DFT results

Within LAK, diiron arsenide (Fe2As) (P4/nmm) is found to have a ΔH_f of 0.05 eV per atom.

TmPt3 (Pm-3m) was studied in PET-OMat (a learned potential that was trained on PBE), at its own relaxed structure and not DFT's, where its ΔH_f equals -1.07 eV per atom. Measurements on it find a formation enthalpy of -364.4 kJ/mol (powder, direct synthesis calorimetry).